Computed values

Q: What does PBEsol give for rhombohedral HfTa4C2N3 (R3m) (external pressure of 8 GPa) (remark: doubtful)?
A: The c-axis length is 38.23 angstrom.

Measurements on InP (P63mc) find a band gap of 1.42 eV (nanostructure, 300 K, photoluminescence).
Task: estimate the MS2 result for wurtzite InP (P63mc).
Answer: calculated lowest direct bandgap 1.052 eV

Task: estimate the MACE-MPA-0 (machine-learned potential) result for InGaS2 (P4/mmm).
Answer: heat of formation -0.4 eV atom⁻¹

Q: What does r2SCAN give for rutile TaO2 (P42/mnm) (remark: doubtful: it includes the strain energy of another functional's geometry)?
A: The heat of formation is -2.8 eV atom⁻¹.

Q: What does HSE06@PBE give for trigonal Ga3PAs2 (P3m1) (sheared by +2.25% between the [0001] and [1-100] axes)?
A: The calculated energy gap is 1.2 eV.

Task: estimate the MACE-MPA-0 (machine-learned potential) result for cubic MgAl2 (Fd-3m) (biaxially strained by +1.5% in the (001) plane, cell otherwise fixed) (remark: without LO-TO splitting).
Answer: highest-frequency Γ mode without LO–TO splitting 278 cm⁻¹

Q: What does PBEsol give for orthorhombic Nb3MoO8 (Cmmm) (biaxially strained by -3% in the (100) plane, cell otherwise fixed)?
A: The magnetization M is 0.1 μB per atom.

Task: estimate the r2SCAN result for monoclinic Ti3ZrO8 (Pm).
Answer: volume per atom 18 Å3/atom

Q: What does r2SCAN give for C15 ThRu2 (remark: without LO-TO splitting)?
A: The highest-frequency Γ mode without LO–TO splitting is 241 cm⁻¹.

When Co0.5Pd0.5 (alloy, Fm-3m) is measured, the ordered moment is 1.97 μB (for Co, magnetic diffuse neutron scattering).
Q: What does r2SCAN+rVV10 give for PdCo (R-3m)?
A: The DOS within ~0.2 eV of E_F is 0.961 states/eV per atom, the average v_F is 3.962 10⁵ m/s, the spin polarisation of the electronic states near the Fermi level is -75.01 % and the highest spin moment of any atom is 2.057 Bohr magnetons.

In experiments on unstrained GaZnInO4 (phase not stated), the band gap is 3.4 eV.
Task: estimate the r2SCAN result for rhombohedral GaZnInO4 (R3m) (keeping the GaCdInO4 lattice).
Answer: calculated energy gap 1.4 eV

Q: What does optB88-vdW give for FeAs (F-43m) (remark: without LO-TO splitting)?
A: The highest-frequency Γ mode without LO–TO splitting is 321 cm⁻¹.

Q: What does HSE06@PBE give for orthorhombic InNbO4 (Cmmm) (under biaxial strain of +2% in the (001) plane)?
A: The calculated energy gap is 3.9 eV.

Measurements on Si (phase not stated) find an electron mass of 0.19 m_e (lowest value of the anisotropic mass).
Task: estimate the PBE result for 4H-Si.
Answer: average electron effective mass 0.31 m_0

Task: estimate the PBEsol result for monoclinic Fe2NiPtB4 (Pm) (under biaxial strain of -3% in the (001) plane).
Answer: DOS within ~0.2 eV of E_F 0.410 states/eV per atom, spin polarisation of the electronic states near the Fermi level -37.34 %, highest spin moment of any atom 0.820 Bohr magnetons, E(ε) − E(0) 15.42 meV per atom and average in-plane stress (tensile positive) -10.06 GPa

Task: estimate the r2SCAN result for tetragonal CrTi3HfN5 (I4mm) (remark: doubtful: it includes the strain energy of another functional's geometry).
Answer: heat of formation -1.7 eV atom⁻¹